DFT results

compound, space group, case, functional, remark, result, experiment
tetragonal In3PSb2, I4/mmm, -, r²SCAN, -, unit-cell parameter a 4.185 Å; lattice parameter c 17.76 Å; crystal density 6.609 g/cm^3; mean nearest-neighbor separation 2.831 Å; smallest first-neighbour distance of indium 2.693 Å; longest In–neighbour distance in the first coordination sphere 3.199 Å, -
orthorhombic YNbB4, Pmmm, -, r²SCAN, -, density of states within about 0.2 eV of the Fermi energy 0.129 states/eV per atom, -
trigonal Ga3Al5As8, P3m1, biaxially strained by +1.2% in the (11-20) plane, LDA, -, calculated bandgap energy 0.78 eV, -
monoclinic VPtS2Se2, C2/m, -, rVV10, -, density of states within about 0.2 eV of the Fermi energy 0.426 states/eV per atom; spin polarization near the Fermi level 67.31 %; maximum local spin moment 1.130 Bohr magnetons, -
Ge2Sb2S5, -, 2D form, TPSS, -, ionization energy 5.58 eV, -
GeSb2S2Te2, -, sheet, GGA-PBEsol, doubtful, ionization energy 5.20 eV, -
monoclinic Ge2SiN4, P2_1/m, uniaxial strain ε = -1% along [100], HSE06@PBE, -, calculated min. direct gap 4.348 eV, -
orthorhombic SnSiO4, P2_12_12, -, HSE06@PBE, -, calculated min. direct gap 4.360 eV, -
wurtzite CdTe, -, uniaxial strain ε = +0.5% along [1-100], LDA, -, me* 0.06 m0, "unstrained CdTe (zincblende, F-43m): electron mass 0.11 m_e (300 K)"
orthorhombic TiNiSi, Pnma, at 3 GPa, PET-MAD-S 1.6 (machine-learned potential), -, volume 12.8 Å^3/atom, TiNiSi (Pnma) at ambient pressure: volume 13.19 Å³/atom (diffraction)
tetragonal ZrO2, P4_2/nmc, uniaxial strain ε = -1.5% along [001], HSE06@PBE, -, calculated min. direct gap 6.034 eV, "ZrO2 (tetragonal, P42/nmc): smallest direct gap 5.87 eV (film, nanostructure, 5 nm layers in Al2O3 nanolaminate, Al2O3 absorption subtracted, optical transmission and reflection)"
rhombohedral Cd4NiSe5, R3m, pressure: 2 GPa, LDA, -, magnetic moment 0.09 μ_B/atom, -
monoclinic Hf3Ti2N5, C2/m, biaxially strained by -0.75% in the (100) plane, r²SCAN, -, calculated bandgap energy 0.00 eV, -
rhombohedral Ti3AlO6, R3, in the Ti3GaO6 lattice, GGA-PBE, -, magnetic moment 0.15 μ_B/atom, -
monoclinic Ga2Sb2SeTe5, Cm, in the In2Sb2SeTe5 lattice, PBE+D3(BJ), -, mean nearest-neighbor separation 2.754 Å; average Ga-site bond length (6 nearest neighbors) 3.015 Å, -
FeCoNi, I4mm, "+2% biaxial strain in the (100) plane, other dimensions held", SevenNet-0 (machine-learned potential), -, E_strained − E_unstrained 4.745 meV atom⁻¹; mean in-plane stress (negative in compression) 3.608 GPa, -
gamma-Sn3N4, -, -, GGA-PBEsol, -, crystal density 7.406 g/cm^3; mean nearest-neighbor separation 2.122 Å; unit-cell parameter a 9.042 Å; shortest distance between tin and a neighbouring atom 2.098 Å, "density 7.42 g/cm³ (γ, spinel), a = 9.037 Å (γ, spinel)"
orthorhombic YScInN3, Imm2, -, optB88-vdW, doubtful, hole eff. mass (directional harmonic avg.) 0.632 m0, -
monoclinic Bi4PO4I, C2/m, biaxially strained by -1% in the (010) plane, SevenNet-l3i5 (machine-learned potential), -, volume 20.2 Å^3/atom, -
tetragonal Ti2ZnN2, P4mm, -, RPBE, -, E_f -0.71 eV atom⁻¹, -
YScTa2O8, C2, +2.25% shear strain between [100] and [010], LDA, -, hole eff. mass (directional harmonic avg.) 2.030 m0; E_strained − E_unstrained 1.197 meV atom⁻¹; shearing stress (τ) 1.537 GPa, -
tetragonal TiCoCu2, P4mm, biaxially strained by +1% in the (001) plane, r²SCAN, doubtful: it includes the strain energy of another functional's geometry, E_strained − E_unstrained -0.302 meV atom⁻¹, -
rhombohedral TiNbCSi, R3m, -, SevenNet-l3i5 (machine-learned potential), -, volume 13.5 Å^3/atom, -
Pt4MgPb, P-6m2, at 10 GPa, SCAN, -, density of states within about 0.2 eV of the Fermi energy 0.357 states/eV per atom, -
GaBAs2, P-4m2, on the lattice of GaBP2, LDA, -, density of states within about 0.2 eV of the Fermi energy 0.016 states/eV per atom, -
VOCl, -, "sheet, +2% biaxial strain in its plane", r²SCAN, -, ionization energy 5.89 eV, -
Ca2BiTaO6, I4/m, -, GGA-PBE, -, hole eff. mass (directional harmonic avg.) 0.488 m0, -
hexagonal AlSn, P-6m2, "[0001] axis strained by -4.5%, remaining dimensions unchanged", LDA, doubtful, E_strained − E_unstrained 21.59 meV atom⁻¹, -
Cd3ZnTe4, Cm, -3% biaxial strain in the (001) plane, GGA-PBEsol, -, me* 0.07 m0, -
cubic Ga3AlN4, P-43m, uniaxial strain ε = +0.5% along [111], SevenNet-0+D3(BJ) (machine-learned potential), -, E_strained − E_unstrained 0.293 meV atom⁻¹; stress along the uniaxial loading direction (positive for tension) 1.671 GPa, -
trigonal NbSiC2, P3m1, -, GGA-PBE, -, unit-cell parameter a 3.217 Å; lattice parameter c 5.540 Å; crystal density 4.850 g/cm^3; mean nearest-neighbor separation 1.966 Å, -
TiSiO4, F-43m, +1.2% shear strain between [110] and [001], HSE, -, calculated bandgap energy 5.68 eV, -